- MgZn2-type Al$_2$Hf, (0001) plane strained biaxially by +3%: r²SCAN V/N 18 A^3/atom
- orthorhombic Au$_2$RbBr$_3$ (Cmcm): PET-OMAD-S (machine-learned potential) V/N 30 A^3/atom
- tetragonal RuTiBa$_2$O$_6$ (P4/mmm): MACE-MPA-0 (machine-learned potential) V/N 13 A^3/atom
- monoclinic InSc$_6$YN$_8$ (C2/m), under 6 GPa pressure: PET-MAD-S 1.6 (machine-learned potential) V/N 12 A^3/atom
- orthorhombic VTiW$_2$Se$_8$ (Cmm2): r²SCAN V/N 22 A^3/atom
- VWN2 (Pmm2), -0.8% uniaxial strain along [001]: LAK V/N 10 A^3/atom
- orthorhombic TiHfPb$_2$S$_6$ (Pmm2): GGA-PBE V/N 26 A^3/atom
- monoclinic ordered PbI$_{0.25}$Br$_{1.75}$ (Cm): AM05 V/N 39 A^3/atom
- monoclinic ordered CdS$_{0.375}$Se$_{0.625}$ (C2/m): r²SCAN V/N 22 A^3/atom
- GeSi5N8 (Pm): PET-OMAD-S+D3(BJ) (machine-learned potential) V/N 11 A^3/atom
- tetragonal SnPbCs$_2$Br$_6$ (P4/mmm), (110) plane strained biaxially by -2.4%: GGA-PBE V/N 41 A^3/atom
- α-GaAsO$_4$ (P3$_1$21): GGA-PBE V/N 15 A^3/atom; vs experiment: volume 13.63 Å³/atom (293 K, diffraction)